Computed values

formula	symmetry	method	remark	result	measured
KIn2CrCl6	P21/c	r2SCAN+U+rVV10	-	electron DOS effective mass 2.3 m0; effective density of states for electrons at T = 300 K 8.7e+19 cm⁻³; energy distance to the next-lowest conduction band with the same spin orientation 0.00 eV; separation between E_c↑ and E_c↓ 1.21 eV; effective mass of a hole (m*_h) 2.6 m0; DOS effective mass m*_DOS (holes) 3.6 m0	-
Ti8Cu3Ag	P4/mmm	r2SCAN	-	reflectance (λ = 450 nm) 57 %; reflectance (λ = 550 nm) 62 %; reflectance (λ = 633 nm) 61 %; reflectance (λ = 650 nm) 61 %	-
Ca2LaPd9	R-3m	r2SCAN	-	DOS at the Fermi level 0.59 per eV per atom	-
Sc3GaN	Cmcm	r2SCAN	metallic, and in good metals electrons carry most of the heat	ratio of bulk to shear moduli (K/G) 1.38; longitudinal wave speed c_L 7.03 km s⁻¹; transverse speed of sound 4.26 km s⁻¹; mean sound velocity v_m 4.71 km s⁻¹; Debye temperature 546 K; κ_L,min 1.3 W/mK	-
Ba2Pd4SnBi3	P-4m2	r2SCAN+rVV10	-	absorption cross section per particle volume (C_abs/V) for a small sphere immersed in water, 400 to 700 nm 27 μm²/μm³; absorption cross section per particle volume (C_abs/V) for a small sphere immersed in water, 700 to 1350 nm 7.0 μm²/μm³	-
Y5AuTe4	I4/m	r2SCAN+rVV10	-	enthalpy of formation -1.46 eV per atom	-
CaAu4Si	Cmcm	r2SCAN	-	⟨q_Bader⟩(Ca) 1.46 e; ⟨q_Bader⟩(Au) -0.55 e; ⟨q_Bader⟩(Si) 0.73 e	-
Fr3H2F	Immm	r2SCAN+rVV10	-	ΔE_hull 3 meV/atom; mass density 6.18 g/cc; formation energy E_f calculated with spin–orbit coupling (SOC) -1.096 eV per atom	-
K2IrCuH6	P-3m1	HSE06	-	computed direct band gap 3.15 eV; computed E_g^SOC 3.08 eV; computed E_g^dir (with SOC) 3.17 eV	-
Ni3Pt	I4/mmm	r2SCAN	-	absorption cross section per particle volume (C_abs/V) for a small sphere immersed in water, 400 to 700 nm 13 μm²/μm³; absorption cross section per particle volume (C_abs/V) for a small sphere immersed in water, 700 to 1350 nm 3.2 μm²/μm³	-
BiFeO4	I41/a	r2SCAN+U	-	effective mass of holes in the a–b plane 10 m0; hole effective mass along [001] 2.9 m0	-
NaTm(SeO4)2	P-1	r2SCAN	-	conduction-band effective mass 25° off the bc-plane normal 0.50 m0; electron effective mass in a direction tilted 19 degrees from the perpendicular to the ab plane 0.59 m0; m_e* at 28° from b 0.65 m0	-
Tl3PuS3	P21/m	r2SCAN+rVV10	-	local magnetic moment on Pu 4.70 μ_B	-
Cu2MgSi4O12	P-1	r2SCAN	-	average volume per atom 10.9 Å³ per atom	-
LaRhAl4Si2	P4/mmm	r2SCAN	-	unscreened Drude plasma frequency ħω_p 3.78 eV; minimum Drude plasma frequency over polarization directions 3.11 eV; lowest plasmon excitation energy 15.77 eV; absorptance averaged over the solar spectrum in the opaque limit 43 %; T_lum (film thickness 10 nm) 21 %; spectral width of the hyperbolic regime 0.00 eV	-
C14H20Cl4N2O4U	P-1	r2SCAN+rVV10	-	average volume per atom 10.9 Å³ per atom	volume 11.34 Å³/atom (100 K, diffraction)